Calculated properties

Q: What does MACE-MPA-0 (machine-learned potential) give for Ge2InSb3Se8 [C222, #21]?
A: The lowest optical phonon at the zone centre (negative if imaginary) is -93.66 cm⁻¹.

Q: What does DFT (PBEsol) give for HfZr3N4 [P-6m2] (remark: doubtful: the k-mesh, or the interpolation on it, may be too coarse)?
A: The density of states within about 0.2 eV of the Fermi level is 0.281 states/eV per atom.

Task: estimate the PET-OMAD-S (machine-learned potential) result for HfTaNb4N6 [Pm] (remark: without LO-TO splitting).
Answer: highest zone-center phonon frequency 650 cm⁻¹

Q: What does MACE-MPA-0 (machine-learned potential) give for HfZrO4 [P-4m2]?
A: The lowest optical phonon at the zone centre (negative if imaginary) is 38.73 cm⁻¹.

Task: estimate the MACE-MPA-0+D3(BJ) (machine-learned potential) result for GeSi2O6 [C222] (+2.25% biaxial strain in the (001) plane, other dimensions held).
Answer: energy relative to the unstrained cell 11.31 meV/atom and mean in-plane stress, positive in tension 5.323 GPa

Q: What does MACE-MPA-0 (machine-learned potential) give for BaIn2SnO6 [P4/mmm, #123]?
A: The volume is 15 Å³ per atom.

Task: estimate the rVV10 result for h-boron nitride [P6_3/mmc, #194] (biaxial ε_∥ = -2.4%, (0001) plane).
Answer: volume 9 Å³ per atom
When unstrained BN (P63/mmc) is measured, the volume is 9.04 Å³/atom (diffraction).

Task: estimate the PET-MAD-S 1.6 (machine-learned potential) result for rock-salt hafnium monocarbide [Fm-3m, #225] (-1% axial strain in the [001] direction).
Answer: energy relative to the unstrained cell 1.825 meV/atom and uniaxial stress, positive in tension -4.829 GPa

Q: What does MACE-MPA-0 (machine-learned potential) give for SrNb3O6 [R3m, #160]?
A: The formation energy is -2.3 eV per atom.

Q: What does PBE+D3(BJ) give for AsSbSTe2 [R3m]?
A: The volume is 26 Å³ per atom.

Task: estimate the PBE+D3(BJ) result for LiNbO2 [P3m1] (at 4 GPa).
Answer: volume 9 Å³ per atom
Experimentally, LiNbO2 (P63/mmc) at ambient pressure has a volume of 9.66 Å³/atom (diffraction).

Task: estimate the HSE06 hybrid DFT result for RbKH4N2 [Pm] (+1.5% uniaxial strain along [100], other dimensions held).
Answer: calculated band gap 3.6 eV

Task: estimate the rigid-ion Morse (force field) result for SrCaO2 [R-3m, #166] (uniaxial ε_[0001] = +2.4%, ε_⊥ = 0).
Answer: energy relative to the unstrained cell 3.889 meV/atom and uniaxial stress, positive in tension 3.411 GPa

Task: estimate the DFT (PBEsol) result for RuWO5 [Amm2, #38].
Answer: formation energy -1.6 eV per atom

Q: What does SevenNet-0 (machine-learned potential) give for MoFeCo2P2 [P-62m, #189] (+2% axial strain in the [0001] direction)?
A: The energy relative to the unstrained cell is 1.738 meV/atom and the uniaxial stress, positive in tension is 2.467 GPa.

Task: estimate the DFT (PBEsol) result for yttrium(III) oxide [R-3c, #167] (biaxial ε_∥ = +1.5%, (0001) plane).
Answer: volume 14 Å³ per atom
Experiment gives unstrained Y2O3 (Ia-3) a volume of 14.87 Å³/atom (diffraction).

Q: What does PBE+U give for NbMn7O12 [Cm, #8]?
A: The volume is 11 Å³ per atom.

Q: What does DFT-LDA give for Cd6SeSTe4 [P3, #143] (+1.2% axial strain in the [1-100] direction)?
A: The volume is 31 Å³ per atom.

Task: estimate the LDA (VWN) result for PtAgCu3 [R3m, #160].
Answer: density of states within about 0.2 eV of the Fermi level 0.336 states/eV per atom

Task: estimate the DFT (PBEsol) result for PbSi5 [P3m1, #156].
Answer: density of states within about 0.2 eV of the Fermi level 0.179 states/eV per atom, shear modulus (Hill average) 35.64 GPa, Young's modulus (Hill average) 91.87 GPa, elastic constant C11 119.8 GPa, elastic constant C12 52.61 GPa and elastic constant C13 41.06 GPa

Task: estimate the DFT (PBEsol) result for Hf3ZrTi2N6 [C2/m, #12].
Answer: density of states within about 0.4 eV of the Fermi level 0.378 states/eV per atom

Q: What does r2SCAN meta-GGA give for TaWGe2Si2 [Amm2, #38]?
A: The volume is 15 Å³ per atom.

Q: What does MACE-MPA-0 (machine-learned potential) give for ScBa2Cu3O7 [Pmmm] (at 4 GPa)?
A: The volume is 13 Å³ per atom.

Q: What does DFT (PBE) give for MgCdZn2O4 [Amm2] (remark: without LO-TO splitting)?
A: The highest zone-center phonon frequency is 554 cm⁻¹.